Computed values

Task: estimate the r2SCAN+rVV10 result for ReHfTe4 [P3m1].
Answer: magnetic moment 0.30 μ_B/atom

Task: estimate the PBE+U result for tetragonal Ba2Sc2NiO6 [#107].
Answer: magnetic moment 0.18 μ_B/atom

Q: What does HSE06 give for trigonal Cd3MgCo2O6 [#157] (remark: not the ground state)?
A: The magnetic moment is 0.50 μ_B/atom.

Task: estimate the PBEsol result for a 2D sheet of CdMnCl4 (in-plane uniaxial ε = +1%, ⊥ shortest lattice translation).
Answer: magnetic moment 0.83 μ_B/atom

Q: What does PBEsol give for cubic Cu2CoNi [#225] (6 GPa)?
A: The magnetic moment is 0.48 μ_B/atom.

Q: What does PBE give for cubic FePb2TaO6 [#225] (remark: not the ground state)?
A: The magnetic moment is 0.50 μ_B/atom.

Q: What does BLYP give for tetragonal CoCuHg2 [#123]?
A: The magnetic moment is 0.28 μ_B/atom.

Q: What does PBE give for hexagonal ordered MnS0.5Se0.5 [#187] (under uniaxial strain of -1% in the [1-100] direction)?
A: The magnetic moment is 0.00 μ_B/atom.

Q: What does r2SCAN give for orthorhombic MnFe2Pd [#47] (keeping the MnFe2Ni lattice)?
A: The magnetic moment is 2.33 μ_B/atom.

Task: estimate the LDA result for tetragonal SnNiPF [#123] (4 GPa).
Answer: magnetic moment 0.17 μ_B/atom

Q: What does PBE give for Mg6CdFeO8 [P4/mmm]?
A: The magnetic moment is 0.25 μ_B/atom.

Task: estimate the PBEsol result for monoclinic NbV3O8 [#10] (shear strain of +1.2% between the [100] and [010] directions).
Answer: magnetic moment 0.33 μ_B/atom

Task: estimate the PBEsol result for orthorhombic Fe2PtNi [#47] (under uniaxial strain of +1.2% in the [010] direction).
Answer: magnetic moment 1.58 μ_B/atom

Q: What does PBE give for L12 MnZn3 [Pm-3m] (spins ferromagnetic)?
A: The magnetic moment is 0.65 μ_B/atom.

Q: What does r2SCAN give for cubic FeCo [#221]?
A: The magnetic moment is 2.41 μ_B/atom.
As measured, it has a saturation moment per atom of 2.42 μB (magnetization).

Task: estimate the PBE result for KNaNiF4 [Fmm2] (-1% biaxial strain in the (110) plane).
Answer: magnetic moment 0.00 μ_B/atom